Calculated properties

According to r²SCAN, rhombohedral SrB2PbSe6 (R-3) has a ρ_calc of 4.670 g/cm3, a nearest-neighbor distance averaged over all atoms of 2.147 Å, a unit-cell edge length a of 6.582 Å, a c of 22.46 Å and a mean first-shell distance ⟨R⟩ for the Se site of 1.935 Å.
According to GGA-PBEsol, SC16 gallium arsenide has a mean atomic volume of 20.8 Å3/atom. In experiments on GaAs (F-43m), the volume is 22.59 Å³/atom (diffraction).
According to r²SCAN, orthorhombic CuAlS2 (copper aluminum disulfide) (Fdd2) has a median optical excitation energy of 6.863 eV.
At the GFN1-xTB (tight binding) level, tetragonal VNb7 (P4/mmm) shows a mean atomic volume of 17.6 Å3/atom.
According to HSE, trigonal Ba3CoV2O9 (P-3m1) has a magnetization M of 0.20 μB/atom.
At the LDA+SOC level, tetragonal O (oxygen) (P42/mnm) (at a pressure of 3 GPa) shows a maximum local spin moment of 0.801 Bohr magnetons and a magnitude of the largest atomic orbital magnetic moment of 0.001 Bohr magnetons.
At the GGA-PBEsol level, orthorhombic Sr4AuZn3 (Pmm2) shows a near-Fermi-level density of states (DOS, window half-width ≈ 0.2 eV) of 0.771 states/eV per atom, an isotropic shear modulus μ (Hill approximation) of 12.47 GPa, an isotropic Young's modulus in the Voigt–Reuss–Hill (VRH) scheme of 32.87 GPa, a Poisson's ratio (Hill) of 0.317, a polycrystalline longitudinal sound velocity of 2.990 km s⁻¹ and an aggregate shear-wave velocity VS of 1.547 km s⁻¹.
According to r²SCAN, orthorhombic AgC2N3 (silver dicyanamide) (Pnma) has an orientationally averaged effective hole mass (harmonic average) of 1.220 m0.
At the r2SCAN+rVV10 level, orthorhombic Fe2Co2Pd4As3P (Fmm2) ([010]–[001] shear strain: +1.2%) shows a near-Fermi-level density of states (DOS, window half-width ≈ 0.4 eV) of 0.742 states/eV per atom, a total energy per atom referenced to zero strain of 0.166 meV atom⁻¹ and a shear stress τ of 0.340 GPa.
At the GGA-PBEsol level, tetragonal Cr8Al (I4/mmm) (-0.5% [001] uniaxial strain) shows a mean atomic volume of 11.4 Å3/atom.
At the HSE level, monoclinic Ba2Pd2SeS3 (C2) shows an E_form of -1.43 eV atom⁻¹.
At the GGA-PBEsol level, PbSiP2 (P3m1) shows a ρ_calc of 4.729 g/cm3, a nearest-neighbor distance averaged over all atoms of 2.350 Å, a unit-cell edge length a of 3.722 Å, a c of 8.699 Å and a mean first-shell distance ⟨R⟩ for the P site of 2.313 Å.
At the GGA-PBEsol level, tetragonal Pd2CuIn (P4/mmm) (under biaxial strain of +2% in the (110) plane) shows a near-Fermi-level density of states (DOS, window half-width ≈ 0.2 eV) of 0.222 states/eV per atom, a Fermi-surface average of vF of 5.855 10⁵ m/s, a total energy per atom referenced to zero strain of 9.570 meV atom⁻¹ and an average in-plane stress (σxx + σyy)/2 (tensile > 0) of 4.960 GPa.
According to vdW-DF-C09, Rb2AuBr7 (I4/mmm) (remark: doubtful) has an orientationally averaged effective hole mass (harmonic average) of 0.807 m0.
At the MACE-MPA-0 (machine-learned potential) level, trigonal HfCo2NiSi5 (P3m1) (remark: without LO-TO splitting) shows a top zone-centre optical mode of 361 cm-1.
At the GGA-PBEsol level, hexagonal BaCaNH (P63mc) (remark: doubtful: the cell is unstable against strain in DFT) shows an elastic stiffness c11 of 66.35 GPa, an elastic stiffness c12 of 73.76 GPa, an elastic stiffness c13 of 22.86 GPa, an elastic stiffness c33 of 80.64 GPa and an elastic stiffness c44 of 26.67 GPa.
At the r²SCAN level, InGa4AlN6 (P3) (-1.5% uniaxial strain along [0001], other dimensions held) shows a median optical excitation energy of 8.082 eV, a total energy per atom referenced to zero strain of 3.352 meV atom⁻¹ and a stress along the uniaxial loading direction (positive for tension) of -5.494 GPa.
At the GGA-PBEsol level, Fe2TeO6 (P42/mnm) (remark: doubtful) shows an E_form of -1.19 eV atom⁻¹.
According to r²SCAN, rhombohedral ZnHg3STe3 (R3m) has a ρ_calc of 7.164 g/cm3, a nearest-neighbor distance averaged over all atoms of 2.669 Å, a unit-cell edge length a of 4.457 Å, a c of 43.74 Å and an average of the 4 shortest interatomic distances from the Zn site of 2.682 Å.
According to r2SCAN+rVV10, NTe (Cmcm) (started as Cmcm) has a unit-cell edge length a of 3.359 Å, a b-axis length of 10.62 Å and a ρ_calc of 6.249 g/cm3.
According to HSE, rhombohedral Na2OsCl6 (R-3) (under biaxial strain of -1% in the (0001) plane) has a magnetization M of 0.22 μB/atom.
According to GGA-PBEsol, 1T-NbS2 (P-3m1) (at 1 GPa) has a near-Fermi-level density of states (DOS, window half-width ≈ 0.2 eV) of 0.599 states/eV per atom and a Fermi-surface average of vF of 4.491 10⁵ m/s.
According to PET-OMat-S (machine-learned potential), monoclinic TaNb3Co2Si4 (Cm) (remark: without LO-TO splitting) has a top zone-centre optical mode of 484 cm-1.
At the MACE-MPA-0 (machine-learned potential) level, rhombohedral Sc5C (R-3m) shows a lowest zone-center optical phonon frequency (negative if imaginary) of 57.96 cm-1.
At the HSE level, rhombohedral YTlSe2 (R-3m) shows a theoretical energy band gap of 1.83 eV.
At the HSE level, tetragonal UMn2Ge2 (I4/mmm) shows a magnetization M of 1.98 μB/atom. Experiment gives it a saturation moment per atom of 1.23 μB (single crystal, pulsed-field magnetisation along the easy c axis).
According to r²SCAN, hexagonal FePdS2 (P-6m2) (-3% uniaxial deformation along [0001], cell otherwise fixed) (remark: doubtful) has a total energy per atom referenced to zero strain of 19.16 meV atom⁻¹ and a stress along the uniaxial loading direction (positive for tension) of -13.45 GPa.
According to r²SCAN, cubic TaAs (tantalum arsenide) (Fm-3m) has a bulk modulus B0 of 167 GPa.
According to r²SCAN, Na2Se (Pn-3m) has an elastic stiffness c11 of 12.02 GPa, an elastic stiffness c12 of 15.33 GPa and an elastic stiffness c44 of 3.26 GPa.
According to HSE, monoclinic CdPbHg4Se2Te4 (C2) has an E_form of -0.30 eV atom⁻¹.
At the BEEF-vdW level, tetragonal La3SnN2 (I4/mmm) shows a theoretical energy band gap of 0.00 eV.
At the EAM (force field) level, delta-Al3Ni2 (P-3m1) ([1-100]–[0001] shear strain: +1.5%) shows a total energy per atom referenced to zero strain of 0.218 meV atom⁻¹ and a shear stress τ of 0.292 GPa.